How well do first-principles methods describe C16H10CdCl2N10S2 (P-1)?

Volume: measured: 13.09 Å³/atom (298 K, diffraction) | calculated: r²SCAN+rVV10 12.43 Å³/atom